r²SCAN+U predicts that MnCrSbO₆ (P4₂nm) has a magnetic moment of 0.0 μB/atom.
r²SCAN+rVV10 predicts that SrRu₂O₆ (P3̄1m) has a formation energy of -1.7 eV/atom.
r²SCAN+rVV10 gives Sr2CoO4 (I4/mmm) a density of 5.64 g/cm³, a cohesive energy of 5.26 eV/atom and a states at Fermi level of 0.17 per eV per atom.
a learned potential, on a structure that the potential relaxed and DFT didn't gives ordered Rb₀.₅Li₁.₅O (C2/m) a volume by a learned potential, on a structure that it relaxed and DFT didn't of 11.72 Å³ per atom, a formation energy by a learned potential, on a structure that it relaxed and DFT didn't of -1.795 eV per atom and an energy above rivals by a learned potential, on a structure that it relaxed and DFT didn't of 52 meV per atom.
r²SCAN gives CrB₃C (Pmn2₁) a formation energy of 0.1 eV/atom.
r²SCAN gives VIrPt2 (P4/mmm) a formation energy of -0.5 eV/atom.
r²SCAN+U predicts that barium magnesium tungstate (P3̄m1) has a density of 6.41 g/cm³.
HSE06 predicts that GaGeTe2 (P3m1) has a calculated least direct gap of 0.41 eV.
GGA-PBE gives TbRhPtGe (Pna2₁) a density of 12.12 g/cm³, an energy above competing phases of 32 meV/atom and a states at Fermi level of 0.64 per eV per atom.
r²SCAN+rVV10 gives BiMnSe₂Br (Pnma) a magnetic moment of 0.0 μB/atom.
r²SCAN+rVV10 predicts that AgAuS (C2/m) has a volume of 20 Å³/atom.
r²SCANh gives SbO2F (Cc) a volume of 12 Å³/atom.
r²SCAN+rVV10 gives BaNbO(IO₃)₅ (Cc) a magnetic moment of 0.0 μB/atom.
r²SCAN gives NaLiBa₂F₆ (P4/mmm) a magnetic moment of 0.0 μB/atom.
r²SCAN predicts that ThUPdPt₅ (P4/mmm) (remark: the magnetic order is undecided) has a magnetic moment of 0.3 μB/atom.
As measured, VCl3 (R-3) has a band gap of 2.08 eV (film, 1 layer, 4.3 K, scanning tunnelling spectroscopy). r²SCANh predicts that vanadium trichloride (R3̄) has a band gap by r2SCANh of 1.84 eV and an excess of the least direct gap over the band gap by r2SCANh of 0.00 eV.
GGA-PBE gives KAgZrSe₃ (Cmcm) a formation energy of -1.1 eV/atom.
r²SCAN gives TlFe(CO₃)₂ (R3̄c) a formation energy of -1.4 eV/atom.
Measurements on Mn2SiO4 (tephroite, Pnma) find a formation enthalpy of -413.5 kcal/mol (298 K). r²SCAN+U predicts that Mn2SiO4 (I-42d) has a formation energy of -2.5 eV/atom.
GGA-PBEsol gives Pr₂PdSb₄ (P4̄m2) a density of 7.72 g/cm³ and a states at Fermi level of 0.45 per eV per atom.
r²SCAN gives AgScS2 (R-3m) a formation energy of -1.4 eV/atom.
r²SCAN+rVV10 gives NaGeOsO₅ (C2/c) a largest atomic moment of 1.11 μB, a magnetisation of 0.00 T and a lead of parallel spins over the best other order of -205 meV per magnetic atom.
r²SCAN predicts that Gd₂HfOs₆ (R3̄m) has a shear modulus of 62 GPa and a Young's modulus of 172 GPa.
r²SCAN gives TiNiH₃ (Cmcm) a magnetic moment of 0.0 μB/atom.
GGA-PBE predicts that PrCu₂O₄ (C2/c) has a density of 6.48 g/cm³, an energy above competing phases of -50 meV/atom and a states at Fermi level of 0.12 per eV per atom.
r²SCAN predicts that La2Fe5Ni12 (P63/mmc) has a volume of 13 Å³/atom.
r²SCAN predicts that CaCu₂Ga (Pnma) has a density of 5.60 g/cm³, an energy above competing phases of 34 meV/atom, a cohesive energy of 3.45 eV/atom and a states at Fermi level of 0.29 per eV per atom.
r²SCAN+U fit to orders gives Na₂NiPdF₆ (Pc) (transition: Néel) a Curie-Weiss temperature by the fit to orders of -334 K.
HSE06 gives RaPtI₆ (C2/c) a calculated band gap of 1.3 eV.
r²SCAN gives Zr5Cr5P5H3 (Pmmn) a magnetic moment of 0.0 μB/atom.
GGA-PBE predicts that L10-ordered MnGa has a volume of 13 Å³/atom.
Measurements on CuI (F-43m) find a band gap of 2.95 eV (298 K). HSE06 gives copper monoiodide (Pm) a calculated least direct gap of 1.87 eV.